Calculated properties

Formula & Space group & System & Functional & Remark & Result & experiment \\
\hline
SrNiGa₂ & Cmcm, #63 & - & SevenNet-l3i5 (machine-learned potential) & - & bulk modulus 54 GPa & - \\
LiLuH₄ & I4₁/a, #88 & - & r2SCAN & - & onset of strong absorption (10 per μm) 3.526 eV; reflectance at 589 nm 13.93 %; refractive index at 589 nm 2.191; extinction coefficient at 589 nm 0.000; refractive index at 193 nm 2.053; extinction coefficient at 193 nm 0.987 & - \\
Ag₄Au₅Cu & P2/m, #10 & - & r²SCAN+rVV10 & - & formation energy -0.1 eV/atom & - \\
K₂Se₅ & C2/m, #12 & - & WC & - & volume 28 Å³/atom & - \\
TaRh & Pm3̄m, #221 & - & LDA & without LO-TO splitting & highest zone-center phonon frequency 98 cm-1 & - \\
MgPb₄S₂Se₃ & R3m, #160 & - & PET-OMat-S (machine-learned potential) & without LO-TO splitting & highest zone-center phonon frequency 305 cm-1 & - \\
TiAu₄ & I4/m, #87 & uniaxial strain ∥ [110]: -1.5% & HSE06 & - & volume 17 Å³/atom & - \\
NbPt₂Al₅ & I4/mmm, #139 & - & r2SCAN & - & formation energy -0.7 eV/atom & - \\
Cu₂InAlO₄ & P2/m, #10 & - & PBEsol & - & lattice constant a 5.409 Å; lattice constant b 3.060 Å; lattice constant c 5.970 Å; density 5.881 g/cm³; mean distance to the nearest neighbour 1.884 Å; β of the conventional cell 108.0 ° & - \\
rock-salt ScBi & Fm-3m & - & PBEsol+SOC & - & density of states within about 0.4 eV of the Fermi level 0.260 states/eV per atom & - \\
Ba₆CaAu & I4/mmm, #139 & - & r2SCAN & - & formation energy -0.1 eV/atom & - \\
Ta₂O₅ & C2/m, #12 & (010)-plane biaxial strain: -1.5% & WC & - & mean electron effective mass 0.68 m_e & - \\
Ta₂PdS₆ & C2/m, #12 & (001)-plane biaxial strain: +1.5% & r²SCAN+D3(BJ) & doubtful: the gap is so narrow that the bands may be crossed or inverted & calculated band gap 0.0 eV & Ta2PdS6 (C2/m): band gap = 0.82 eV (nanostructure, 3 layers) \\
Hf₄C₃S & Cmmm, #65 & - & rMS-RPBEl & - & density of states within about 0.2 eV of the Fermi level 0.226 states/eV per atom & - \\
Hf₃V₄N₇ & C2/m, #12 & - & MACE-MPA-0 (machine-learned potential) & - & volume 10 Å³/atom & - \\
AuCu₄NiSn₂ & Amm2, #38 & - & PBEsol & - & density of states within about 0.2 eV of the Fermi level 0.399 states/eV per atom & - \\
MgLi₂SnS₄ & I4̄2m, #121 & - & r2SCAN & - & calculated band gap 2.8 eV & - \\
IrIn₂ & Fddd, #70 & (001)-plane biaxial strain: +3% & PET-MAD-S 1.6 (machine-learned potential) & - & energy relative to the unstrained cell 22.16 meV/atom; mean in-plane stress, positive in tension 5.584 GPa & - \\
BeZnTe2 & Pm & - & PBEsol & - & volume 25 Å³/atom & - \\
Mn₂CoN & P6̄m2, #187 & - & PBEsol & - & formation energy -0.3 eV/atom & - \\
monoclinic CBr₄ & C2/c, #15 & under 2 GPa pressure & LDA & - & mean electron effective mass 1.91 m_e & - \\
Mg₂Sn₂Se₃Te & Amm2, #38 & - & r²SCAN+rVV10 & - & volume 26 Å³/atom & - \\
Li3AsO4 & P-43n & +3% biaxial strain in the (001) plane & HSE06 & - & onset of strong absorption (10 per μm) 6.748 eV; reflectance at 589 nm 5.806 %; refractive index at 589 nm 1.635; extinction coefficient at 589 nm 0.000; refractive index at 193 nm 1.982; extinction coefficient at 193 nm 0.028 & - \\
MnWB & P4/mbm & - & HSE06 & doubtful & net magnetic moment 1.3 μB/atom & - \\